Computed values

crystal & space group & case & method & remark & result & experimental value \\
\hline
VMo$_5$Si$_2$ & P$\bar{4}$m2 & - & MACE-MPA-0 (machine-learned potential) & without LO-TO splitting & top optical phonon 335 cm-1 & - \\
La2PtP2 & P63/mmc & - & SevenNet-l3i5 (machine-learned potential) & - & lowest optical phonon at the zone centre (negative if imaginary) -32.02 cm⁻¹ & - \\
Ru2N & I41/amd & - & HISS & - & calculated band gap 0.00 eV & - \\
Hf$_3$Pd & Pm$\bar{3}$n & - & DFT-HSE06 & - & calculated band gap 0.00 eV & - \\
Ca$_3$SeTe$_2$ & P$\bar{3}$m1 & - & DFT (LDA) & - & lowest optical phonon at the zone centre (negative if imaginary) 79.28 cm⁻¹ & - \\
Mn$_2$SiGe & P2$_1$ & (001) in-plane biaxial strain of +1.6% & AM05 & - & net moment 0.52 μB/atom & unstrained MnSi0.5Ge0.5 (alloy, B20 cubic chiral, P213): saturation moment per atom 0.5 μB (high-field magnetization) \\
MnCo$_4$Ga$_3$ & Pmmm & (100) in-plane biaxial strain of +1.6% & N12 & - & net moment 0.58 μB/atom & - \\
FeTe3 & P21/m & - & PBEsol+DMFT & - & largest lasting moment of a d shell in the paramagnet 0.660 μB; largest instantaneous moment of a d shell 1.821 μB; mass enhancement of the quasiparticles 1.495 & - \\
Mn2P & P63/mmc & - & vdW-DF-C09 & doubtful: it relaxed to a cell whose proportions differ from the given one's by over 8% & density of states within about 0.2 eV of the Fermi level 0.856 states/eV per atom & - \\
SnGe$_5$SeTe$_5$ & Cm & uniaxial [001] strain of +3%, laterally clamped & DFT-r2SCAN & - & hole mass (harmonic mean over directions) 0.342 m_e; energy relative to the unstrained cell 5.910 meV/atom; uniaxial stress, positive in tension 2.240 GPa & - \\
Mo$_4$Ru$_6$CoNi & Cm & +0.75% [001] uniaxial strain & DFT-HSE06 & - & density of states within about 0.4 eV of the Fermi level 0.729 states/eV per atom & - \\
CoNi$_3$ & P4/nmm & - & DFT-PBEsol & - & lattice constant a 2.447 Å; lattice constant c 13.87 Å; density 9.395 g/cm³; mean distance to the nearest neighbour 2.445 Å & - \\